DFT results

Q: What does PBEsol give for Sr₂CaMoO₆ in No. 225?
A: The V/N is 14 Å^3/atom.
Experiment gives Sr2CaMoO6 (P21/c) a volume of 13.79 Å³/atom (diffraction).